DFT results

According to MACE-MPA-0 (machine-learned potential), ZrSiO4 (P21/m) has a volume of 11.1 Å³ per atom. In the lab, ZrSiO4 (I41/amd) shows a volume of 10.93 Å³/atom (diffraction).
At the PET-OMat-S (machine-learned potential) level, rock salt PbTe (+2.4% equibiaxial strain in (111)) shows a volume of 36.1 Å³ per atom. When unstrained PbTe (Fm-3m) is measured, the volume is 33.73 Å³/atom (diffraction).